DFT results

[HSE03+SOC] YMgAl [P-62m]: calculated energy gap = 0.00 eV
[r2SCAN] Sr2IrGa [R3m]: calculated energy gap = 0.00 eV
[HSE06] ZnCdSe2 [P3m1], 3 + 3 superlattice: calculated energy gap = 1.69 eV; vs measured: ZnCdSe2 (alloy, F-43m): band gap 2.1 eV (experimental value quoted from Adachi's 2009 compilation)
[r2SCAN] Y2LuRu2In [I4/mmm]: calculated energy gap = 0.00 eV
[HSEsol] Ca2Sc6O [Fm-3m]: calculated energy gap = 0.00 eV
[HSE03] GeSc2S4 [R3m]: calculated energy gap = 0.70 eV
[B3LYP] RbCl2F [P4/mmm]: calculated energy gap = 4.19 eV
[HSE06+D3] ordered In1.5Al0.5S3 [Cm], under 2 GPa pressure: calculated energy gap = 1.51 eV
[HSE06+D3(BJ)] Nb3Te2 [I4/mmm], +2% biaxial strain in the (001) plane: calculated energy gap = 0.00 eV
[PBEsol] Mg5PdAl [P4/mmm]: calculated energy gap = 0.00 eV
[LDA] A15 Cr3Si, biaxially strained by -1.2% in the (001) plane: calculated energy gap = 0.00 eV; vs measured: unstrained Cr3Si (A15, Pm-3n): band gap 0 eV (metallic, no gap)
[B3LYP] Ba2AlTaO6 [P4/mmm]: calculated energy gap = 2.53 eV
[LDA] ordered Si0.5Ge0.125Sn0.375 [Pmm2]: calculated energy gap = 0.00 eV
[GLLB-SC] defect chalcopyrite CdIn2Te4 [I-4]: calculated energy gap = 1.65 eV; vs measured: band gap 1.15 eV (293 K, indirect, unpolarized, optical absorption)
[AM05+U] Cs2SrMgBr6 [Fm-3m]: calculated energy gap = 4.03 eV
[HSE06] LuNi2Si2 [I4/mmm], -2% uniaxial deformation along [100]: calculated energy gap = 0.00 eV
[HSE06] SnBi2Se2Te2 [R3m], biaxially strained by +1.6% in the (0001) plane: calculated energy gap = 0.00 eV
[HSEsol] K2ScSbTe3S [Pm], +2.4% uniaxial deformation along [001]: calculated energy gap = 1.89 eV
[r2SCAN+D3(BJ)] AgNCO [P21/m]: calculated energy gap = 3.36 eV
[HSE06] ScFe2In [Fm-3m]: calculated energy gap = 0.00 eV
[LAK] SrTiPd2Al [I-4m2]: calculated energy gap = 0.00 eV
[PBEsol] Ca2Rh3As [R-3m]: calculated energy gap = 0.00 eV
[HISS] RhPdCu6 [P4/mmm], keeping the RhNiCu6 lattice: calculated energy gap = 0.00 eV
[PBEsol] LaYCu2O2Te2 [P4mm]: calculated energy gap = 1.21 eV